Calculated properties

## lithium aluminum disulfide (P3m1, trigonal)
WC results
remark: without LO-TO splitting
top optical phonon: 564 cm⁻¹

## B11 TiAg
PBEsol results
remark: without LO-TO splitting
top optical phonon: 289 cm⁻¹

## α-quartz silica (P3121, trigonal), -1% biaxial strain in the (0001) plane
PBEsol results
remark: without LO-TO splitting
top optical phonon: 1138 cm⁻¹
expt.: unstrained SiO2 (P3221): highest zone-centre phonon = 1157 cm⁻¹ (1.5 K, infrared reflectivity fit)

## ZrTiMo2Si8 (Pm, monoclinic)
PET-OMAD-S (machine-learned potential) results
remark: without LO-TO splitting
top optical phonon: 432 cm⁻¹

## HgCd3S3Se (P3m1, trigonal)
Stillinger-Weber (force field) results
remark: without LO-TO splitting
top optical phonon: 368 cm⁻¹

## CdHg2Se3 (C222)
MACE-MPA-0 (machine-learned potential) results
remark: without LO-TO splitting
top optical phonon: 163 cm⁻¹

## Ag5CuSn2 (Immm)
PBE results
remark: without LO-TO splitting
top optical phonon: 165 cm⁻¹

## hexagonal zinc sulfide, +1.5% uniaxial strain along [1-100]
PBE results
remark: without LO-TO splitting
top optical phonon: 320 cm⁻¹
expt.: unstrained ZnS (F-43m): highest zone-centre phonon = 276.9 cm⁻¹ (inelastic neutron scattering at room temperature)

## NbMn (Cmmm, orthorhombic)
PBE results
remark: without LO-TO splitting
top optical phonon: 258 cm⁻¹

## ordered Sn0.5Si0.5O2 (I41md, tetragonal)
MACE-MPA-0+D3(BJ) (machine-learned potential) results
remark: without LO-TO splitting
top optical phonon: 866 cm⁻¹

## SiCu3 (Pm-3m, cubic)
PBE results
remark: without LO-TO splitting
top optical phonon: 260 cm⁻¹

## tetragonal thallium monosulfide (I4/mcm, tetragonal), on the lattice of TlSe
LDA results
remark: without LO-TO splitting
top optical phonon: 291 cm⁻¹